## Mg₃PBr₃ in Pm3̄m, no. 221
SCAN+rVV10 results
volume: 22.4 Å³ per atom

## CsO₄Br in I4₁/amd, no. 141
DFT-HSE06 results
volume: 21.3 Å³ per atom
experiment: volume 20.42 Å³/atom (diffraction)